Compound & Space group & System & Functional & Calculated band gap [eV] & experiment \\
\hline
potassium aluminum fluoride KAlF4 & I-4m2 & - & r2SCAN & 7.24 & - \\
aluminum nitride AlN & P-6m2 & - & HSE06@PBE & 1.25 & AlN (hexagonal, P63mc): band gap = 5.9 eV (293 K) \\
orthorhombic InS & - & at 2 gigapascals & r2SCAN & 0.86 & InS (orthorhombic, Pnnm) at ambient pressure: band gap = 1.9 eV \\
cubic SrTiO3 & Pm-3m & under biaxial strain of -0.5% in the (001) plane & GW (G0W0@PBE) & 3.20 & unstrained SrTiO3 (Pm-3m): band gap = 3.2 eV (powder, photoelectrochemical photocurrent spectrum) \\
cadmium tin sulfide CdSnS2 & R3m & +1.5% strain applied along the [1-100] axis & PBE0@PBE & 1.02 & - \\
galena (PbS) & Fm-3m & +2.4% shear strain between [001] and [110] & HSE06@PBE & 0.69 & unstrained PbS (Fm-3m): band gap = 0.41 eV (bulk) \\
SnGe3O8 & Cmmm & - & HSE06@PBE & 2.97 & - \\
Y2InN3 & P-3m1 & - & GW (G0W0@PBE) & 1.94 & - \\